Compound	Symmetry	System	Theory	Calculated smallest direct gap [eV]	measured
InGaSe2	P-3m1	sheet, 2 layers	PBEsol+D3(BJ)	1.119	-
Cd3SSeTe	Cm	-	HSE06 hybrid DFT	1.304	-
hexagonal zinc sulfide	-	-	vdW-DF2	1.705	band gap = 3.91 eV (2H, 2 K, gap at Gamma)
indium monosulfide	P63/mmc	nanosheet, 3 monolayers	HSE06@PBE	1.944	bulk InS (Pnnm): smallest direct gap = 2.44 eV (single crystal, 300 K, optical measurements)
ordered Hf0.5Zr0.5S2	C2/m	nanosheet, 4 monolayers	HSE06@PBE	1.938	-
zirconium germanate	-	(001) thin film, approximately 10 Å thick	PBE0@PBE	6.712	-
In2AlN3	-	(100) film, about 10 Å thick (on the ordered crystal's own axes), with Sb for the outermost In	HSE06@PBE	2.657	-
orthorhombic tridymite (silica)	C2221	(1 1 0) surface plane, 4.4 Å slab	PBE0@PBE	8.108	bulk SiO2 (P42/mnm): optical gap = 8.75 eV (single crystal, 290 K, optical absorption threshold)
orthorhombic barium bromide	-	(0 0 1) surface plane, 9.9 Å slab	r2SCAN meta-GGA	5.313	-
KLaHf2O6	I-42m	(1 0 0) surface plane, 11.4 Å slab	HSE06 hybrid DFT	5.272	-
HfPtSe4	C2/m	nanosheet, 2 monolayers	HSE06@PBE	1.314	-
lead selenide	Cmcm	nanosheet, thickness 1 layer	HSE06@PBE	1.704	bulk PbSe (rocksalt, Fm-3m): smallest direct gap = 0.29 eV (300 K)
tetragonal germanium dioxide	-	(1 0 0) surface plane, 8.9 Å slab	HSE06@PBE	3.965	bulk GeO2 (rutile, P42/mnm): band gap = 4.68 eV
R8 germanium	-	(11-20) surface plane, film thickness: 7.5 Å, termination: H	DFT (PBE)	1.147	-
alumina	R3m	-	AM05	4.125	Al2O3 (sapphire, R-3c): band gap = 9.0 eV
MoSeTe	P63mc	nanosheet, 3 monolayers	rev-vdW-DF2	0.225	-
zinc-blende InSb	F-43m	(110) surface, 11.6 Å film	DFT (PBEsol)	0.552	bulk InSb (zincblende, F-43m): band gap = 0.18 eV (298 K)
InGaSSe	R3m	sheet, 4 layers	HSE06@PBE	1.200	-
GaIn3As4	R3m	(11-20) surface, 6.5 Å film	HSE06+D3(BJ)-ATM	1.341	bulk In0.75Ga0.25As (alloy, F-43m): band gap = 0.57 eV (12 K, band-to-band photoluminescence peak)
alpha-magnesium hydride	P42/mnm	(0 0 1) surface plane, 12.0 Å slab	HSE06@PBE	5.098	-
lead bromide	P-3m1	nanosheet, 2 monolayers	DFT-LDA	2.568	bulk PbBr2 (Pnma): band gap = 4.1 eV (8 K, two-photon excitation spectroscopy)
Ge3Si	P63mc	(10-10) surface, 6.8 Å film, hydrogen-capped	HSE06@PBE	1.824	-
BaAl2Te4	I422	(1 0 0) surface plane, 16.9 Å slab	DFT (PBEsol)	1.669	-
Ge2Si	Imma	(100) surface, 7.9 Å film, hydrogen-capped	HSE06@PBE	1.866	-
Ga4P2AsSb	R3m	(11-20) surface, 6.0 Å film	DFT (PBEsol)	0.301	-
ordered W0.5Mo0.5S1.25Se0.75	Cm	-	HSE06@PBE	1.991	-
KSbS2	C2/c	(0 0 1) surface plane, 8.8 Å slab	PBE0@PBE	2.815	bulk KSbS2 (C2/c): band gap = 1.67 eV (polycrystal, 300 K, database entry flagged as not calculated)
ordered Hg0.4Zn0.6S	R3m	-	HSEsol	1.254	-
ordered Ga0.5Al0.5N	P-4m2	(1 0 0) surface plane, 7.9 Å slab	DFT-LDA	2.182	-
cesium hexafluorobromate	R-3	(11-20) surface plane, 8.0 Å slab	DFT (PBEsol)	3.947	-
In2GaP3	I-4m2	(1 0 0) surface plane, 4.0 Å slab	PBE+D3(BJ)	1.535	-
Sr3P4	Fdd2	(0 1 0) surface plane, 4.3 Å slab	HSE06@PBE	2.031	-